- Ti5P3 (Pnma): r2SCAN average volume per atom 14.7 Å^3/atom
- BaLa2ZnO5 (I4/mcm): r2SCAN average volume per atom 15.3 Å^3/atom [experimental value: volume = 15.38 Å³/atom (diffraction)]